DFT results

Q: What does r2SCAN give for tetragonal Cu5 Sb1 Zr1 [P4/mmm]?
A: The density of states within about 0.2 eV of the Fermi level is 0.577 states/eV per atom.

Q: What does PBEsol give for hexagonal Hf2 N1 Se1 [P6_3/mmc]?
A: The formation energy is -1.46 eV/atom.

Q: What does r2SCAN+SOC give for hexagonal Al1 Au2 Zn1 [P6_3/mmc]?
A: The volume is 17.0 Å³/atom.

Q: What does PET-MAD-S 1.6 (machine-learned potential) give for cubic potassium hexafluoroniobate [Fm-3m]?
A: The volume is 23.5 Å³/atom.
As measured, KNbF6 (P-4c2) has a volume of 16.85 Å³/atom (diffraction).

Q: What does PBEsol give for monoclinic Bi1 Mg4 N6 Sb1 [Cm] (remark: without LO-TO splitting)?
A: The highest zone-center phonon is 701 cm-1.

Q: What does PBEsol give for tetragonal Ga2 In5 Sb7 [I-4m2]?
A: The volume is 32.8 Å³/atom.

Q: What does PBEsol give for tetragonal Al2 V1 W3 [P4/mmm]?
A: The density of states within about 0.2 eV of the Fermi level is 0.716 states/eV per atom, the shear modulus (Hill average) is 69.11 GPa, the Young's modulus (Hill average) is 187.7 GPa, the elastic constant C11 is 250.6 GPa, the elastic constant C12 is 217.7 GPa and the elastic constant C13 is 170.5 GPa.

Q: What does r2SCAN give for monoclinic Cd1 Mg2 O5 Zn2 [Cm]?
A: The mean distance from Zn to its 4 nearest neighbours is 1.981 Å and the mean distance from Cd to its 4 nearest neighbours is 2.186 Å.

Task: estimate the PET-OMAD-S (machine-learned potential) result for trigonal Ca1 Cl6 Sb1 Tl1 [P312].
Answer: bulk modulus 16 GPa

Task: estimate the PBEsol result for orthorhombic Al3 Au2 Cu1 Hf1 Ti2 [Amm2] (remark: doubtful).
Answer: electron-phonon coupling constant λ 0.491 and electrons' mean free path at 300 K 2.437 nm

Q: What does PET-OMAD-S (machine-learned potential) give for orthorhombic C4 Ta3 W1 [Amm2]?
A: The lowest optical phonon at the zone centre (negative if imaginary) is 79.27 cm⁻¹.

Task: estimate the SevenNet-l3i5 (machine-learned potential) result for tetragonal Cs2 F5 O1 P1 [I4mm].
Answer: volume 20.5 Å³/atom